Simulation summary

Q: What does HISS give for scheelite-type barium tungstate (I4₁/a)?
A: The calculated widest band gap in the vicinity of the Fermi level is 7.281 eV and the calculated energy gap between occupied and unoccupied states is 7.281 eV.

Task: estimate the HSE06 hybrid DFT result for Se incorporated on the S sublattice in silver zinc indium sulfide (AgZn₂InS₄) (I-42m) (1 in 16).
Answer: calculated widest band gap in the vicinity of the Fermi level 2.105 eV and calculated energy gap between occupied and unoccupied states 2.105 eV
As measured, undoped Ag0.5In0.5ZnS2 (alloy) has an optical gap of 1.95 eV (solid solution of ZnS and AgInS2).

Q: What does DFT (PBEsol) give for RbSnSe₂S (P-1)?
A: The calculated widest band gap in the vicinity of the Fermi level is 1.029 eV and the calculated energy gap between occupied and unoccupied states is 1.029 eV.

Task: estimate the TASK result for a substitutional Au dopant in hexagonal diamond silicon (1 in 48) (remark: doubtful).
Answer: calculated widest band gap in the vicinity of the Fermi level 0.307 eV
Experiment gives undoped Si (4-layer polytype, P63/mmc) a band gap of 1.2 eV (optical transmission).

Q: What does HSE06 hybrid DFT give for neutral antisite Pb on the Mg sublattice in Cs₂MgPb intermetallic (Cmcm) (32-atom cell)?
A: The calculated widest band gap in the vicinity of the Fermi level is 0.298 eV.

Task: estimate the B1WC result for W incorporated on the Ge sublattice (site 1 of 2) in germanium diselenide (GeSe₂) (Fdd2) (1 in 12) (remark: doubtful).
Answer: calculated widest band gap in the vicinity of the Fermi level 1.234 eV
Experimentally, undoped GeSe2 (amorphous) has an optical gap of 2.24 eV (298 K, approximate).

Task: estimate the DFT (PBEsol) result for KFeCr2O8 (C2/m) (remark: not the ground state; doubtful).
Answer: calculated widest band gap in the vicinity of the Fermi level 0.434 eV

Task: estimate the r2SCAN0 result for P incorporated on the O sublattice (site 2 of 3) in Cs₃HSe₂O₈ phase III (12.5% P).
Answer: calculated widest band gap in the vicinity of the Fermi level 3.701 eV, calculated energy gap between occupied and unoccupied states 3.701 eV, net μ_spin per cell 1 μ_B and largest single-site spin moment (m_max) 0.136 μ_B

Q: What does HSE06 hybrid DFT give for MgIn2SnAs4 (I-42m)?
A: The calculated widest band gap in the vicinity of the Fermi level is 0.851 eV and the calculated energy gap between occupied and unoccupied states is 0.851 eV.

Q: What does r2SCAN+D3(BJ) give for Bi2OS2 (Cmme)?
A: The calculated widest band gap in the vicinity of the Fermi level is 1.101 eV and the calculated energy gap between occupied and unoccupied states is 1.101 eV.
When Bi2OS2 (tetragonal layered, CeOBiS2 type, P4/nmm) is measured, the band gap is 0.99 eV (powder, diffuse reflectance).

Task: estimate the DFT (PBEsol) result for Ba incorporated on the Ca sublattice in calcium magnesium scandium oxide (CaMgSc₄O₈) (R3m) (1 in 4).
Answer: calculated widest band gap in the vicinity of the Fermi level 3.403 eV and calculated energy gap between occupied and unoccupied states 3.403 eV

Task: estimate the r2SCAN meta-GGA result for ordered PbSe₀.₃₇₅Te₀.₆₂₅ (P2/m).
Answer: calculated widest band gap in the vicinity of the Fermi level 0.705 eV and calculated energy gap between occupied and unoccupied states 0.705 eV